Calculated properties

Crystal  Space group  System  Method  Remark  Result  expt.
FeB-type TiSi  Pnma  -1% uniaxial strain along [001]  r2SCAN  -  cell parameter a 6.528 Å; unit-cell parameter b 3.640 Å; length of lattice vector c 4.941 Å; theoretical density 4.297 g cm⁻³; nearest-neighbor distance averaged over all atoms 2.467 Å; minimum first-shell coordination distance d_min of Si 2.387 Å  TiSi (Pnma): a = 6.55, b = 3.64, c = 4.99 Å (published cell of synthetic TiSi, on the paper's own axes); unstrained TiSi (Pnma): density = 4.21 g/cm³ (X-ray)
Pt₃TeSe₅  #156  -  optB86b-vdW  -  average volume per atom 21 A^3/atom  -
YSc₂AlN₄  #139  under uniaxial strain of +3% in the [100] direction  PBEsol  doubtful: the gap is so narrow that the bands may be inverted  CBM effective mass 0.24 m_e  -
SnSiGe2  P3m1  -3% uniaxial strain along [1-100]  PBE  -  energy relative to the unstrained structure 6.972 meV/atom; uniaxial stress (tension positive) -2.808 GPa  -
TaCr₅N₆  #12  -  MACE-MPA-0 (machine-learned potential)  -  average volume per atom 9 A^3/atom  -
GaP (gallium phosphide)  -  -  rSCAN  -  average volume per atom 21 A^3/atom  volume = 20.24 Å³/atom (diffraction)
SnSSe  -  free-standing 2D crystal, uniaxial strain of +2.25% in the sheet plane, transverse to the shortest primitive vector, no Poisson relaxation  rev-vdW-DF2  -  VBM depth below vacuum 6.3 eV  -
Se₂MoO₉  #65  -  PET-OMAD-S (machine-learned potential)  -  lowest Γ-point phonon frequency excluding acoustic modes (imaginary reported as negative) -209.8 cm⁻¹  -
AlB2-type vanadium diboride  -  -  PBEsol  -  Debye temperature ΘD from the average sound velocity 1164 K  Debye temperature = 693 K (calorimetric, low temperature, acoustic modes only convention, low-temperature heat capacity)
ZrPtS₂Se₂  -  free-standing 2D crystal, +3% in-plane uniaxial strain perpendicular to the shortest lattice vector  PBE  doubtful  conduction band minimum below the vacuum level 4.8 eV  -
Sc5Al3N8  R-3m  -  r2SCAN  -  formation energy per atom -1.9 eV per atom  -
Ba₂TiSnO₆  #123  ε = +2.4% along [001], all other strain components zero  PBE  -  energy relative to the unstrained structure 5.495 meV/atom; uniaxial stress (tension positive) 5.478 GPa  -